Calculations on PdZr₃Hf₃Sb₂ [#189] (+1.5% isotropic strain within the (0001) plane) with r2SCAN meta-GGA (remark: doubtful) yield an energy difference ΔE with respect to the unstrained lattice of 6.934 meV per atom.
Calculations on Gd3NbO7 [C2221] (+4.5% shear strain between [010] and [100]) with HSE06 hybrid DFT yield a largest atomic spin magnetic moment of 6.845 μ_B.
With r2SCAN meta-GGA, we obtain for Ru₂Bi₃ScO₉ [#12] (under 15 GPa) a net magnetic moment μ of 0.1 μB/atom.
With PET-MAD-S 1.6 (machine-learned potential), we obtain for GeBi2Te4 [R3m] (R3m order with 30% unlike pairs) (remark: doubtful: it includes the strain energy of another functional's geometry) a formation enthalpy of -0.2 eV per atom. Measurements on GeBi2Te4 (R-3m) find a formation enthalpy of -114 kJ/mol.
With PET-OMat-S (machine-learned potential), we obtain for TaAlSi [P3112] a wavenumber of the lowest-lying optical phonon at the Brillouin zone centre (negative if imaginary) of 83.55 1/cm.
With GGA-PBEsol, we obtain for Cu₂AgAsSe₄ [#121] a bulk modulus B of 67 GPa.
Calculations on C2H10N2O5 [P21212] (+0.8% biaxial strain in the (100) plane) with RS-DDH yield a calculated direct band gap of 7.534 eV.
With rev-vdW-DF2, we obtain for TiS₂ [#205] a formation enthalpy of -1.2 eV per atom. When TiS2 (P-3m1) is measured, the formation enthalpy is -426.9 kJ/mol (powder, combustion calorimetry).
With MACE-MPA-0 (machine-learned potential), we obtain for AlCr₂TiC₂ [#194] (-2% uniaxial deformation along [0001]) a V/N of 11 Å³/atom.
Calculations on Cd₄STe₃ [#156] with HSE12 yield a calculated direct band gap of 1.392 eV.
With HSE06+D3(BJ), we obtain for AsOF [#4] a formation enthalpy of -1.6 eV per atom.
Calculations on HfTiSi2C4 [P3m1] with GGA-PBEsol yield an orientationally averaged effective hole mass (harmonic average) of 1.222 m₀ and a median optical transition energy of 3.406 eV.